Computed values

Task: estimate the PBE+U result for triclinic Ba<sub>6</sub>V<sub>5</sub>PtO<sub>18</sub> in P1, triclinic.
Answer: lattice constant a 5.747 Å, lattice constant b 5.760 Å and lattice constant c 14.15 Å

Q: What does PBE give for Ta2WCN2 in P3m1, trigonal?
A: The density of states within about 0.2 eV of the Fermi level is 0.108 states/eV per atom.

Q: What does LDA give for Mg3Cd3Sb4 in P-42m (remark: doubtful: it includes the strain energy of another functional's geometry)?
A: The energy of formation is -0.04 eV per atom.

Experimentally, MnPtSb (F-43m) has an ordered moment of 4.02 μB (for Mn, XMCD sum rules).
Q: What does PBEsol give for cubic MnPtSb in P-43m, cubic?
A: The spin polarisation near the Fermi level is 3.51 %, the largest spin moment on one atom is 3.780 μB and the energy relative to the F-43m order is 225.4 meV/atom.

Q: What does GW (G₀W₀@PBE) give for rhombohedral Hf<sub>2</sub>ZrS<sub>6</sub> in R-3, rhombohedral (+1% biaxial strain in the (0001) plane)?
A: The calculated smallest direct gap is 2.349 eV.

Q: What does rSCAN give for Ta3NbN4O4 in Cm (remark: doubtful: it includes the strain energy of another functional's geometry)?
A: The energy of formation is -2.11 eV per atom.

Q: What does WC give for ordered CsTa0.5Nb0.5O3 in P4/mmm, tetragonal?
A: The volume is 13.8 Å³ per atom.

Q: What does PBE give for rhombohedral TiSiC<sub>2</sub> in R3m, rhombohedral (on the lattice of GeSiC2)?
A: The calculated band gap is 0.00 eV.

Q: What does r²SCAN+D3(BJ) give for cubic diamond (carbon) (-1% uniaxial strain along [110])?
A: The energy relative to the unstrained cell is 2.152 meV/atom and the uniaxial stress, positive in tension is -12.42 GPa.

Task: estimate the PBE result for spinel zinc indate.
Answer: mean electron mass 0.17 electron masses

Task: estimate the HSE03 result for a free-standing 2D crystal of CaH<sub>4</sub>HgO<sub>4</sub>.
Answer: calculated smallest direct gap 3.084 eV

Task: estimate the WC result for trigonal PbSi<sub>5</sub>C<sub>3</sub>Ge<sub>3</sub> in P3m1, trigonal.
Answer: density of states within about 0.4 eV of the Fermi level 0.117 states/eV per atom